Calculated properties

We ran MS2 on the lutetium cobalt hydride LuCoH6 (R-3m, no. 166) (+1.5% isotropic strain within the (0001) plane) and found that its theoretical band gap is 1.98 eV.
When the indium gallium arsenide In5GaAs6 (P3m1, no. 156) is calculated with r2SCAN, the formation energy is -0.37 eV/atom.
We ran PET-OMat-S (machine-learned potential) on ZrNi4Au (F-43m) and found that its volume is 13.3 Å³/atom.
We ran r2SCAN on CoPdNi4 (P3m1) (-1.2% uniaxial strain along [11-20]) and found that its lattice constant a is 2.542 Å, its lattice constant c is 12.32 Å, its density is 9.723 g/cm³, its mean distance to the nearest neighbour is 2.455 Å, its shortest distance from Pd to its first shell of neighbours is 2.510 Å and its longest distance from Pd to its first shell of neighbours is 2.657 Å.
When Li2HgCl3I (P1) is calculated with HSE06, the theoretical band gap is 3.47 eV.
We ran r2SCAN on CuBS2 (I-42d, no. 122) and found that its elastic constant C44 is 87.49 GPa, its Poisson's ratio (Hill average) is 0.263, its longitudinal speed of sound in a polycrystal is 7.253 km/s, its transverse speed of sound in a polycrystal is 4.112 km/s and its elastic Debye temperature is 564.1 K.
We ran MACE-MPA-0 (machine-learned potential) on BaMgZnGa2 intermetallic (I-4m2, no. 119) (+1% [110] uniaxial strain) and found that its lowest optical phonon at the zone centre (negative if imaginary) is 67.36 cm⁻¹.
We ran WC on the magnesium scandium tungsten sulfide Mg2ScWS6 (R3, no. 146) and found that its theoretical band gap is 0.00 eV.
When InZr6Al intermetallic (P4/mmm, no. 123) is calculated with PBEsol, the lowest optical phonon at the zone centre (negative if imaginary) is 112.8 cm⁻¹, the resistivity from phonons at 300 K (in the basal plane) is 35.59 μΩ cm, the resistivity from phonons at 300 K (along c) is 37.79 μΩ cm, the electron-phonon coupling constant λ is 0.382 and the electrons' mean free path at 300 K is 4.587 nm.
We ran BEEF-vdW on ScNb2Mg intermetallic (P4/mmm, no. 123) and found that its volume is 19.6 Å³/atom.
We ran LDA on PdNiIn2 intermetallic (P4/mmm, no. 123) and found that its volume is 15.6 Å³/atom.
We ran r2SCAN on Rb2AuCuSe2 (C2/m) (+1% uniaxial strain along [100]) (remark: without LO-TO splitting) and found that its highest zone-center phonon frequency is 307 cm-1.
When LaIr intermetallic (R-3m, no. 166) is calculated with HSEsol, the volume is 29.8 Å³/atom.
When B2 AlRh (Pm-3m, no. 221) (+1% [110] uniaxial strain) is calculated with r2SCAN+D3(BJ), the volume is 13.1 Å³/atom.
When 3R-MoSe2 is calculated with HSE06+D3, the lowest optical phonon at the zone centre (negative if imaginary) is 177.8 cm⁻¹.
When VAu7 intermetallic (Fm-3m, no. 225) is calculated with vdW-DF-cx, the volume is 17.3 Å³/atom.
We ran PBEsol on LuSbO4 (Cmmm, no. 65) (remark: doubtful) and found that its mean electronic relative permittivity is 4.494 and its long-wavelength refractive index (mean over directions) is 2.120.
When H3SBr (R3m, no. 160) (-3% [1-100] uniaxial strain) is calculated with optB88-vdW (remark: without LO-TO splitting), the highest zone-center phonon frequency is 2182 cm-1.
We ran HSE06 on kesterite ZnAg2SiS4 and found that its theoretical smallest direct gap is 2.957 eV. Measurements on ZnAg2SiS4 (Pc) find an optical gap of 3.28 eV (at an unstated temperature, by diffuse reflectance spectroscopy).
We ran PET-MAD-S 1.6 (machine-learned potential) on ZrTi3Ag4 intermetallic (P4mm, no. 99) and found that its volume is 17.8 Å³/atom.
When Fr2K2Br3Cl (Pm) is calculated with PBEsol, the mean electronic relative permittivity is 2.692 and the long-wavelength refractive index (mean over directions) is 1.641.
When Ni2AgSb (Fm-3m) is calculated with MACE-MPA-0 (machine-learned potential), the shear modulus (Hill average) is 12.54 GPa, the Young's modulus (Hill average) is 36.33 GPa, the elastic constant C11 is 124.0 GPa, the elastic constant C12 is 116.9 GPa, the elastic constant C44 is 27.02 GPa and the Poisson's ratio (Hill average) is 0.449.
When 8H-SiC (-1.5% [1-100] uniaxial strain) is calculated with r2SCAN+D3(BJ)-ATM (remark: without LO-TO splitting), the highest zone-center phonon frequency is 979 cm-1. Experiment gives unstrained SiC (3-layer polytype, F-43m) a highest zone-centre phonon of 795 cm⁻¹ (Raman).
When MgK2SiTe4 (I-4, no. 82) is calculated with PBEsol, the formation energy is -0.66 eV/atom.
We ran PBEsol on ZnLa2 intermetallic (C2/c, no. 15) and found that its density of states within about 0.2 eV of the Fermi level is 1.214 states/eV per atom, its Drude plasma energy (mean over directions) is 3.743 eV and its resistivity times mean free path, ρλ (mean over directions) is 13.50 10⁻¹⁶ Ω m².
When K3InCl6 (R-3) is calculated with BLYP, the mean electronic relative permittivity is 2.480, the long-wavelength refractive index (mean over directions) is 1.575 and the birefringence (extraordinary less ordinary index) is 0.024.
When Ca3S2Te (P-3m1, no. 164) (-0.75% isotropic strain within the (0001) plane) is calculated with PBEsol, the energy relative to the unstrained cell is 0.883 meV/atom and the mean in-plane stress, positive in tension is -0.751 GPa.
We ran PBE0 on BeZnS2 (P-4m2) (-1.5% biaxial strain in the (001) plane) and found that its theoretical band gap is 4.69 eV.
When the barium indium oxide Ba3In2O6 (I4/mmm, no. 139) ([110], [001] shear strain component = +1.5%) is calculated with HSE06 (remark: without LO-TO splitting), the highest zone-center phonon frequency is 576 cm-1.
When Sb4S5Te (C2/m, no. 12) is calculated with r2SCAN, the volume is 34.7 Å³/atom.
We ran HSE06 on Rb4Sr4AsPBi2 (I4mm, no. 107) (with the lattice vectors of Cs4Sr4AsPBi2) and found that its mean distance to the nearest neighbour is 3.368 Å and its mean distance from the Rb site to its first shell of neighbours is 4.336 Å.
When VW4 (R-3m) is calculated with PET-OMAD-S (machine-learned potential), the elastic constant C44 is 106.4 GPa, the Poisson's ratio (Hill average) is 0.326, the longitudinal speed of sound in a polycrystal is 4.902 km/s, the transverse speed of sound in a polycrystal is 2.489 km/s and the elastic Debye temperature is 335.4 K.